According to r2SCAN+U, trigonal rubidium scandium titanium chloride (Rb$_2$ScTiCl$_6$) (space group P$\bar{3}$m1, No. 164) has an enthalpy of formation of -2.15 eV/atom.

According to HSEsol, rhombohedral potassium phosphide (K$_3$P$_7$) (space group R3m, No. 160) has a V/N of 30.6 Å³/atom.

According to r2SCAN+rVV10, triclinic chlorine difluoride (ClF$_2$) (space group P$\bar{1}$, No. 2) has a V/N of 16.1 Å³/atom.

According to HSE06, orthorhombic TlCuSb$_2$Te$_4$ (space group Cmc2$_1$, No. 36) has a calculated band gap of 0.55 eV.

According to r2SCAN, sulvanite copper niobium selenide (space group P$\bar{4}$3m, No. 215) has a V/N of 22.7 Å³/atom.

At the HSE06 level, trigonal ordered K$_{2.5}$Na$_{0.5}$P (space group P3m1, No. 156) shows a calculated band gap of 0.82 eV.

According to r2SCAN, MoGaB (space group Cmmm) has a compression modulus of 174 GPa.

At the r2SCAN level, Ti5Nb2B12 (space group Immm) shows an enthalpy of formation of -1.05 eV/atom.

According to r2SCAN, KScS2 (space group R-3m) has a V/N of 23.0 Å³/atom. Experiment gives it a volume of 22.76 Å³/atom (292 K, diffraction).

According to PBE force theorem, tetragonal cobalt phosphide (Co$_9$P) (space group P4/m, No. 83) (transition: Curie) has a force-theorem Weiss temperature of 1233 K, a spin-wave bandwidth (magnetic force theorem) of 658 meV and a D$_{sw}$ (magnetic force theorem) of 442 meV Å².

At the PBE level, rhombohedral rubidium lutetium telluride (RbLuTe$_2$) (space group R$\bar{3}$m, No. 166) shows a V/N of 36.8 Å³/atom.

At the r2SCAN+D4 level, monoclinic Bi$_3$Al$_2$Te$_3$Br$_6$Cl$_3$ (space group Cm, No. 8) (nonmagnetic calculation) shows a V/N of 35.5 Å³/atom.